Simulation summary

| Crystal | Space group | Case | Method | Remark | Result | experiment |
|---|---|---|---|---|---|---|
| InBiO4(010) slab | Cmmm, No. 65 | 10.6 Å film | GGA-PBEsol | - | γ_surf 0.56 J/m^2 | - |
| TaNbRu | Fmm2 | - | r²SCAN | doubtful: the average over energy may be far from the value at the Fermi level itself, and can even change the other way | DOS near EF (about ±0.4 eV) 0.827 states/eV per atom | - |
| Mo3VS6Se2 | P3m1, No. 156 | neutral missing S atom (site 3 of 6), 36-atom cell | DFT-LDA | - | DOS near EF (about ±0.4 eV) 0.263 states/eV per atom; spin polarisation of the electronic states near the Fermi level -8.64 %; total magnetic moment per cell 1.682 μB; highest spin magnetic moment among all atomic sites 0.655 μB | - |
| Ni5Ge | - | (100) film, about 11 Å thick | DFT-LDA | - | magnetic moment 0.11 μ_B/atom | - |
| orthorhombic Ca3Mn2O7 | Cmc21, No. 36 | Al at the Mn position, 12.5% Al | HSE | not the ground state | calculated largest eigenvalue gap in the neighborhood of the Fermi level 1.300 eV; calculated electronic gap between occupied and empty levels 0.000 eV; total magnetic moment per cell 20 μB; highest spin magnetic moment among all atomic sites 2.887 μB | undoped Ca3Mn2O7 (Cmc21): band gap = 1.29 eV (polycrystal, 295 K, diffuse reflectance) |
| RbCdBiBr6 | P312, No. 149 | - | DFT-LDA | doubtful: it relaxed to a cell whose proportions differ from the given one's by over 8% | V/N 34.7 Å^3/atom | - |
| WMoGe4 | P4/mmm | (110) surface, 9.3 Å film | r²SCAN | - | γ_surf 1.82 J/m^2 | - |
| Rh3S8 | R-3, No. 148 | Br at the S position (4-fold site), 1 in 24 | GGA-PBEsol | - | DOS near EF (about ±0.4 eV) 0.256 states/eV per atom | - |
| Hf4TiC2N3 | Immm, No. 71 | P at the C position, 1 in 6 | r²SCAN | - | a-axis length 3.233 Å; lattice constant b 4.578 Å; c-axis length 16.15 Å; ⟨d⟩ from the doped site to its 6 NNs 2.436 Å; change in average atomic volume 3.048 % | - |
| Hf2Zr2SSe7 | P3m1, No. 156 | neutral native Hf interstitial, 48-atom cell | r²SCAN+D3(BJ) | - | calculated electronic gap between occupied and empty levels 0.000 eV | - |
| La2Pt3InGe4 | P-4m2, No. 115 | - | HSE | - | DOS near EF (about ±0.4 eV) 0.275 states/eV per atom | - |
| Sc3Pt2Ag3 | P-62m, No. 189 | - | rev-vdW-DF2 | doubtful: it includes the strain energy of another functional's geometry | enthalpy of formation -0.73 eV atom⁻¹ | - |